DFT results

formula	space group	case	method	remark	result	expt.
CHgNi3	Pm-3m	-	DFT (PBE)	-	ΔHf 0.09 eV per atom	-
TeZn	-	-	DFT (PBE)	doubtful	static k value 12.1	static permittivity = 10.4 (cubic, 300 K)
MoSe2Te2W	P-6m2	biaxially strained by +1.2% in the (0001) plane	PBE+D3(BJ)	-	energy relative to the unstrained structure 3.498 meV atom⁻¹; average in-plane stress (σxx + σyy)/2 (tensile > 0) 2.240 GPa	-
TaMoN	I-4m2	-	rSCAN	doubtful	electronic DOS in a window of about ±0.2 eV centered on the Fermi energy 0.246 states/eV per atom	-
ordered GeS0.5Se0.5	-	isolated sheet	DFT (LDA)	-	ionization energy 4.62 eV	-
O4TaV	Cmmm	-	DFT (r2SCAN)	-	density ρ 7.370 g/cm3; mean nearest-neighbour (NN) spacing 1.987 angstrom; unit-cell parameter a 6.574 angstrom; cell length b 6.695 angstrom; c 3.029 angstrom; ⟨dNN⟩ (V site, 6-fold coordination) 2.019 angstrom	-
NiS	P42/mmc	-	DFT (PBEsol)	-	second-order elastic constant C44 9.67 GPa; VRH Poisson's ratio 0.413; isotropic aggregate VP 5.529 km/s; transverse elastic wave velocity in the polycrystal 2.124 km/s; Debye temperature from elastic constants 289.1 K	NiS (P63/mmc): Debye temperature = 373 K (calorimetric, low-temperature heat capacity)
AlGaInP3	Cm	-4.5% strain applied along the [010] axis	RPBE	-	harmonic average of the effective mass of holes over crystal directions 0.265 m_0	-
LaO3Y	P3m1	-	DFT (PBE)	-	orientationally averaged electronic relative permittivity εr,∞ 4.640	-
alpha-cristobalite O2Si	-	-	rigid-ion Morse (force field)	-	volume 13.3 A^3/atom	volume = 14.35 Å³/atom (diffraction)
Pd6GeSi2	P-6	-	PW91	-	volume 14.8 A^3/atom	-
AuGeMnNi	F-43m	-	DFT (PBEsol)	-	volume 14.1 A^3/atom	-